When CaSi2 (P-3m1) is measured, the volume is 22.25 Å³/atom (diffraction). Calculations on 3R-CaSi2 in R-3m with PET-OMat-S (machine-learned potential) yield an atomic volume of 22.6 Å^3/atom.
With PBEsol+D3(BJ), we obtain for GaAl$_2$P$_2$As in P3m1, No. 156 (biaxially strained by +1% in the (0001) plane) an atomic volume of 21.1 Å^3/atom.
Experimentally, Al (Fm-3m) at ambient pressure has a volume of 16.60 Å³/atom (diffraction). With PET-OMat-S (machine-learned potential), we obtain for Al (under an applied pressure of 6 GPa) an atomic volume of 15.4 Å^3/atom.
When SiO2 (P41212) at ambient pressure is measured, the volume is 14.35 Å³/atom (diffraction). With DFT (PBEsol), we obtain for α-cristobalite SiO2 in P41212 (at 3 GPa) an atomic volume of 12.6 Å^3/atom.